Computed values

## CaRhIn5 (P4/mmm)
r²SCAN results
atomic volume: 23 Å^3/atom

## La12Pd5Sn (Immm)
r²SCAN results
atomic volume: 31 Å^3/atom

## PtRb4P2 (R-3m)
r2SCAN+rVV10 results
atomic volume: 37 Å^3/atom

## Au4AgSr2Sb3 (P-4m2)
r2SCAN+rVV10 results
atomic volume: 24 Å^3/atom

## C4H8Br2N4 (P21/c)
r2SCAN+rVV10 results
atomic volume: 11 Å^3/atom
expt.: volume 11.88 Å³/atom (173 K, diffraction)

## UScF6 (Fm-3m)
r2SCAN+U results
atomic volume: 21 Å^3/atom

## Ir7Lu4Ge6 (Im-3m)
r²SCAN results
atomic volume: 17 Å^3/atom

## Nb2Ta5 (I4/mmm)
r²SCAN results
atomic volume: 18 Å^3/atom

## Ga7PtLa2 (P4mm)
r²SCAN results
atomic volume: 20 Å^3/atom

## In5NaBr6 (C2/m)
r2SCAN+rVV10 results
atomic volume: 31 Å^3/atom

## Sr3Pd4Ge2 (C2/m)
r²SCAN results
atomic volume: 24 Å^3/atom

## RhNdSi2 (Cmcm)
r²SCAN results
atomic volume: 19 Å^3/atom